hcp Fe in P63/mmc, -0.75% biaxial strain in the (11-20) plane by HSE06 => average volume per atom 9.5 Å³/atom; vs experimental value: unstrained Fe (Im-3m): volume 11.64 Å³/atom (10 K, diffraction)
Ga3AlPAs3 in R3m, -2.4% biaxial strain in the (11-20) plane by HSE06 => calculated smallest direct gap 1.754 eV, E_strain 13.86 meV per atom, average in-plane stress (tensile positive) -4.238 GPa
WVSe2Te2 in P3m1 by r2SCAN+rVV10 => heat of formation -0.47 eV atom⁻¹
AuRbSe2O8 in P-1 by PBEsol => K0 13 GPa
Cu3In in P63/mmc by r2SCAN => calculated density 9.166 g/cm3, average nearest-neighbour interatomic distance 2.596 angstrom, unit cell dimension a 5.447 angstrom, lattice parameter c 4.308 angstrom, average In-site bond length (12 nearest neighbors) 2.725 angstrom
Ga2Ag2GeO6 in C2/m, at a pressure of 3 GPa by r2SCAN (remark: without LO-TO splitting) => highest optical phonon frequency at Γ 683 cm⁻¹
La2GeTiO6 in R-3 by MACE-MPA-0 (machine-learned potential) (remark: without LO-TO splitting) => highest optical phonon frequency at Γ 586 cm⁻¹
In2BP3 in Imm2 by MACE-MPA-0+D3(BJ) (machine-learned potential) => heat of formation -0.02 eV atom⁻¹
Cu3LaB in Pm-3m by HSE06 => mean density of states in a window of roughly ±0.2 eV centred on EF 0.486 states/eV per atom
Sr4AsBiO in I4mm, on the lattice of Sr4PBiO by PBEsol (remark: without LO-TO splitting) => highest optical phonon frequency at Γ 317 cm⁻¹
Pb3MgO4 in P-43m by PBEsol+D3 => calculated energy band gap 0.33 eV
PtAgCu in I4mm by EAM (force field) (remark: doubtful: it relaxed to a cell whose proportions differ from the given one's by over 8%) => K0 152 GPa
MnTiBa2Se6 in P-3m1, biaxial ε∥ = +1.5%, (0001) plane by PBEsol+DMFT (remark: not the ground state) => highest long-lived on-site d-electron moment in the paramagnetic (PM) phase 3.149 μ_B, instantaneous d-shell moment (maximum over sites) 3.385 μ_B, quasiparticle mass renormalisation 1.833
InSrCsCl6 in P312 by PET-MAD-S 1.6 (machine-learned potential) => single-crystal elastic constant C44 6.79 GPa, Voigt-Reuss-Hill Poisson ratio ν_VRH 0.347, speed of sound (longitudinal, polycrystalline) 2.759 km/s, isotropic aggregate VS 1.336 km/s, elastic Debye temperature θD 134.1 K
Mg2SeTe in R-3m, biaxial ε∥ = -1.6%, (0001) plane by HSEsol => calculated smallest direct gap 2.034 eV
TaPt in Pmma, +2% uniaxial strain along [001] by EAM (force field) (remark: doubtful: it relaxed to a cell whose proportions differ from the given one's by over 8%) => average volume per atom 16.8 Å³/atom
ZnCoB in P4/nmm by r2SCAN => calculated density 7.361 g/cm3, average nearest-neighbour interatomic distance 2.084 angstrom, unit cell dimension a 3.437 angstrom, lattice parameter c 5.161 angstrom, average Zn-site bond length (14 nearest neighbors) 2.632 angstrom
AlSeCl7 in P1, at a pressure of 6 GPa by HSE06+D3(BJ) => calculated energy band gap 4.00 eV
KTlCu2BrCl3 in P1 by HSE06 (remark: doubtful) => enthalpy of mixing ΔH_mix from the I222 end members KTlCu2Cl4 and KTlCu2Br4 2.864 meV per atom
Hg2Be3S2Te3 in Imm2 by HSE06 => heat of formation -0.44 eV atom⁻¹
Ag6TeS6 in R-3m by HSE06 => heat of formation -0.01 eV atom⁻¹
MgCaTe2 in P4/mmm by PBEsol (remark: without LO-TO splitting) => highest optical phonon frequency at Γ 200 cm⁻¹
Zn2HgCd3Se6 in Cm by r2SCAN => electron band mass 0.08 m₀
Pt6AuBi in Fm-3m by PBEsol => mean density of states in a window of roughly ±0.2 eV centred on EF 0.855 states/eV per atom, isotropic shear modulus μ (Hill approximation) 41.91 GPa, Young's modulus (Voigt–Reuss–Hill average) 118.3 GPa, single-crystal elastic constant C11 258.6 GPa, single-crystal elastic constant C12 207.2 GPa, single-crystal elastic constant C44 58.21 GPa
Pb2SnCa3Se6 in C2/m by r2SCAN => average volume per atom 27.6 Å³/atom
Pt2RbSe3 in R-3m by PBEsol => heat of formation -0.63 eV atom⁻¹
HfZr3Cu2 in P4mm by PET-OMat-S (machine-learned potential) => isotropic shear modulus μ (Hill approximation) 44.59 GPa, Young's modulus (Voigt–Reuss–Hill average) 117.1 GPa, single-crystal elastic constant C11 163.4 GPa, single-crystal elastic constant C12 63.66 GPa, single-crystal elastic constant C13 84.63 GPa, single-crystal elastic constant C33 146.0 GPa
SnZnTi2 in I-4m2 by PET-OMat-S (machine-learned potential) => K0 105 GPa
MnSn2 in P4/mmm by HSE06 (remark: not the ground state; without LO-TO splitting) => highest optical phonon frequency at Γ 191 cm⁻¹
Sn2O3 in C2/m, +2% biaxial (001) strain at constant perpendicular cell length by GW (G0W0@PBEsol) => calculated smallest direct gap 3.047 eV
BeSO4 in I-4, at 4.5 GPa by AM05 => average volume per atom 10.7 Å³/atom; vs experimental value: BeSO4 (I-4) at ambient pressure: volume 11.59 Å³/atom (diffraction)
InAl5AsSb5 in P3m1, -1.5% biaxial strain in the (11-20) plane by TM => calculated smallest direct gap 0.682 eV